DFT results

Within PBEsol+U, Ba₂MnTeO₆ (Fm3̄m) (remark: not the ground state) is found to have a max. atomic spin moment ms of 4.586 μB. In experiments on Ba2MnTeO6 (Fm-3m), the ordered moment is 4.34 μB (for Mn, 2.1 K, neutron powder diffraction).